NiP (space group P6<sub>3</sub>/mmc)
functional: AM05
lowest optical phonon at the zone centre (negative if imaginary): 111.7 cm⁻¹

Pt<sub>3</sub>PdSi<sub>4</sub> (space group Pm)
functional: revPBE
density of states within about 0.2 eV of the Fermi level: 0.253 states/eV per atom

PtZr<sub>3</sub>S<sub>8</sub> (space group R-3m), -3% biaxial strain in the (11-20) plane, other dimensions held
functional: GFN1-xTB (tight binding)
calculated smallest direct gap: 0.626 eV

HfGeO<sub>4</sub> (space group Cmmm)
functional: PBE
remark: without LO-TO splitting
top optical phonon: 769 cm-1

orthorhombic CaBaZr2O6 (space group Amm2)
functional: PBE
energy relative to the P4/mmm structure: -28.81 meV/atom

BaReO3 (space group P63/mmc)
functional: PBE
density of states at the Fermi level: 0.185 states/eV per atom

InCuNi (space group P3m1)
functional: MACE-MPA-0 (machine-learned potential)
volume: 14.6 Å³/atom

RuSrO<sub>3</sub> (space group I4/mcm), -2.4% biaxial strain in the (100) plane
functional: PBE
calculated band gap: 0.00 eV
observed: unstrained RuSrO3 (phase not stated): band gap 0 eV (metallic, no gap)

MoPt2-type Pt<sub>2</sub>V, +1.2% biaxial strain in the (100) plane
functional: r2SCAN
volume: 14.7 Å³/atom
observed: unstrained Pt2V (Immm): volume 14.39 Å³/atom (diffraction)

SnVS<sub>2</sub>Se<sub>2</sub> (space group P3m1), +1.6% biaxial strain in the (0001) plane, other dimensions held
functional: PBE+D3(BJ)
calculated band gap: 0.00 eV

TiZrO<sub>4</sub> (space group I4<sub>1</sub>/amd), +0.5% biaxial strain in the (100) plane
functional: PBE
calculated band gap: 3.33 eV
observed: unstrained TiZrO4 (alloy, Pbcn): band gap 3.65 eV (diffuse reflectance at room temperature)

YGaAl2N4 (space group P3m1)
functional: GW (G0W0 from PBE)
calculated smallest direct gap: 3.298 eV

AlBAsSb (space group R3m), -0.75% biaxial strain in the (0001) plane
functional: r2SCAN
density of states within about 0.2 eV of the Fermi level: 0.155 states/eV per atom
mean Fermi velocity: 4.029 10⁵ m/s
energy relative to the unstrained cell: 0.864 meV/atom
mean in-plane stress, positive in tension: -0.818 GPa

Zn2SeTe (space group P3m1)
functional: LDA
calculated band gap: 0.43 eV
observed: ZnSe0.5Te0.5 (alloy, F-43m): band gap 2.12 eV

high quartz (SiO<sub>2</sub>), -4.5% uniaxial strain along [1-100]
functional: Tersoff (force field)
energy relative to the unstrained cell: 7.373 meV/atom
uniaxial stress, positive in tension: -3.465 GPa

rock-salt SiC
functional: PBEsol
Poisson's ratio (Hill average): 0.171
longitudinal speed of sound in a polycrystal: 11.63 km/s
transverse speed of sound in a polycrystal: 7.331 km/s
elastic Debye temperature: 1190 K
observed: SiC (3C, F-43m): Debye temperature 1200 K (300 K); SiC (P63mc): Poisson's ratio 0.17 (ceramic, X-ray elastic constant from (2.0.15) plane, sintered, textured, X-ray diffraction under bending); SiC (phase not stated): longitudinal speed of sound 12200 m/s (ceramic, density 3.1 g/cm3, acoustic microscopy pulse echo), transverse speed of sound 7750 m/s, or 7.75 km/s (ceramic, ultrasonic pulse-echo)

HP3-SiS<sub>2</sub>, -0.75% biaxial strain in the (001) plane
functional: PBE+D3(BJ)
volume: 20.8 Å³/atom
observed: unstrained SiS2 (I-42d): volume 21.34 Å³/atom (diffraction)

Cu2GaAlO4 (space group P-3m1)
functional: HSEsol
calculated smallest direct gap: 3.867 eV

Na3FeP2O8 (space group C2/c)
functional: r2SCAN
calculated gap between filled and empty bands at the mesh's k-points, which can be wider than the band gap (0 if under 0.1 eV): 1.89 eV

BN (space group Fmm2), +1% uniaxial strain along [010]
functional: vdW-DF-cx
remark: without LO-TO splitting
top optical phonon: 1388 cm-1
observed: unstrained BN (hexagonal, P63/mmc): highest zone-centre phonon 1370 cm⁻¹ (Lorentz oscillator parameters from literature infrared data)

calcite-type ScBO<sub>3</sub> (space group R-3c), +1.2% shear strain between [0001] and [1-100]
functional: vdW-DF-cx
remark: doubtful
hole mass (harmonic mean over directions): 1.408 m_e

CsCl-type GaCo, +1.6% uniaxial strain along [111], other dimensions held
functional: PET-MAD-S 1.6 (machine-learned potential)
lowest optical phonon at the zone centre (negative if imaginary): 222.2 cm⁻¹

Al (space group I-43d)
functional: rSCAN
volume: 17.2 Å³/atom
observed: Al (Fm-3m): volume 16.60 Å³/atom (diffraction)

PbGeSSe (space group Pm)
functional: LAK
hole mass (harmonic mean over directions): 0.246 m_e